Formula & Symmetry & System & experimental value & Functional & Remark & Result \\
\hline
RuAl5 & P-3m1 & - & - & DFT-PBEsol & - & electron-phonon resistivity at 300 K 6.0 μΩ cm \\
ordered In₀.₇₅Ga₀.₂₅Te₀.₅S₀.₅ & Cm & - & - & MS0 & - & me* 0.21 m_0 \\
MnSi2 & P6422 & - & - & PBEsol+DMFT & - & largest long-lived d-shell local moment in the paramagnetic state 0.648 Bohr magnetons; maximum instantaneous local moment of a d shell 1.921 Bohr magnetons; mass enhancement factor 1.780 \\
Sn4SiGe3 & R3m & - & - & DFT-HSE06 & without LO-TO splitting & top zone-centre optical mode 353 1/cm \\
AuCuS & Cmcm & - & - & WC & - & formation energy per atom 0.01 eV/atom \\
KBO₂ & I4̄2d & - & KBO2 (R-3c): formation enthalpy -981.6 kJ/mol, or -2.543 eV/atom (298.15 K) & SevenNet-0 (machine-learned potential) & - & formation energy per atom -2.10 eV/atom \\
Ca2Au2SeTeF2 & P4mm & on the lattice of Ca2Ag2SeTeF2 & - & DFT-HSE06 & - & calculated min. direct gap 1.087 eV \\
CsAgHgSe₂ & I4̄m2 & - & - & DFT-HSE06 & - & lattice constant a 4.470 Å; lattice parameter c 14.94 Å; ρ 6.667 g/cc; average nearest-neighbour interatomic distance 2.971 Å; mean separation ⟨d⟩ between mercury and its 8 closest neighbors 2.962 Å \\
CsK₄CuO₂Se & P4/mmm & - & - & DFT-PBEsol & doubtful & hole effective mass (harmonic mean over directions) 3.272 m_0 \\
Y₃Li₂Ag & P4/mmm & - & - & PET-MAD-S 1.6 (machine-learned potential) & - & atomic volume 24.9 Å^3/atom \\
A15 Ta₃Au & - & - & - & r2SCAN+rVV10 & - & N(E) within ~0.2 eV of EF 1.387 states/eV per atom \\
MnO₂ & Pnnm & - & MnO2 (P42/mnm): band gap 0.26 eV (powder) & DFT-HSE06 & doubtful & calculated band gap 1.82 eV \\
Ga₃BP₄ & P4̄m2 & (001)-plane biaxial strain: +1.5% & - & OFR2 & - & atomic volume 18.1 Å^3/atom \\
TiS₂ & P6₃mc & biaxially strained by +2.4% in the (0001) plane, cell otherwise fixed & - & DFT (LDA) & - & lowest ω_opt(Γ) (< 0 if imaginary) 24.77 1/cm \\
ScGeNO₂ & Imma & - & - & DFT-PBEsol & without LO-TO splitting & top zone-centre optical mode 747 1/cm \\
MgHgCdS3 & Imm2 & - & - & r2SCAN+D3(BJ)-ATM & - & hole effective mass (harmonic mean over directions) 0.416 m_0 \\
ordered Si₀.₅Ge₀.₅ & P3m1 & - & Si0.5Ge0.5 (diamond-type random alloy, Fd-3m): highest zone-centre phonon 490 cm⁻¹ (film, 300 K, Raman scattering) & GFN1-xTB (tight binding) & without LO-TO splitting & top zone-centre optical mode 377 1/cm \\
B3AlN2As2 & Cm & - & - & DFT-HSE06 & - & calculated min. direct gap 0.379 eV; hole effective mass (harmonic mean over directions) 0.329 m_0 \\
CoPt2Cu & P4/mmm & - & - & DFT-PBEsol & - & N(E) within ~0.2 eV of EF 0.733 states/eV per atom; average vF 4.339 10⁵ m/s; spin polarization near the Fermi level -42.06 %; GH 101.3 GPa; VRH Young's modulus 266.4 GPa; second-order elastic constant C11 421.4 GPa \\
Ti8Al2BiSb & P-1 & - & - & DFT-HSE06 & - & formation energy per atom -0.32 eV/atom \\
ordered Sc₀.₈₇₅Al₀.₁₂₅N & I4/mmm & - & - & DFT-HSE06 & - & calculated min. direct gap 1.083 eV \\
KRhSSe & R3m & - & - & DFT-PBEsol & - & second-order elastic constant C13 37.48 GPa; second-order elastic constant C33 86.39 GPa; second-order elastic constant C44 26.32 GPa; Hill-averaged Poisson ratio 0.289; polycrystalline longitudinal elastic wave velocity vl 4.596 km/s; polycrystalline shear wave velocity 2.504 km/s \\
Ga₂LuAlS₆ & R3 & - & - & DFT-r2SCAN & - & static εr 27.8 \\
ordered Cd₀.₅Hg₀.₅MnTe₂ & P3m1 & in the CdHgZn₂Te₄ lattice & - & DFT-r2SCAN & - & highest spin moment of any atom 4.565 Bohr magnetons \\
Ti₂V₃Mn & R3̄m & - & - & MACE-MPA-0 (machine-learned potential) & - & second-order elastic constant C44 64.07 GPa; Hill-averaged Poisson ratio 0.320; polycrystalline longitudinal elastic wave velocity vl 6.405 km/s; polycrystalline shear wave velocity 3.298 km/s; θD from elastic constants 452.1 K \\
LaBr2 & R3m & - & LaBr2 (P63/mmc): volume 33.71 Å³/atom (diffraction) & vdW-DF3-opt1 & - & atomic volume 32.5 Å^3/atom \\
Pt₃TeS₂Se₃ & Cm & -3% [010] uniaxial strain & - & rVV10 & without LO-TO splitting & top zone-centre optical mode 293 1/cm \\
TiMo3CN3 & Pm-3m & - & - & SevenNet-l3i5 (machine-learned potential) & - & formation energy per atom -0.47 eV/atom \\
B₃Al₂P₂Sb₃ & R3m & - & - & DFT-HSE06 & - & me* 0.34 m_0 \\
RbAlBrCl₅ & P1 & - & - & DFT-r2SCAN & - & ρ 2.249 g/cc; average nearest-neighbour interatomic distance 2.327 Å; lattice constant a 6.030 Å; unit-cell edge length b 6.662 Å; lattice parameter c 7.021 Å; mean nearest-neighbour distance of Br 2.245 Å \\
BaCa₂O₃ & Immm & in the BaSr₂O₃ lattice & - & DFT-PBEsol & without LO-TO splitting & top zone-centre optical mode 326 1/cm \\
Ga₃BP₃Sb & Amm2 & - & - & DFT-PBEsol & - & formation energy per atom -0.19 eV/atom \\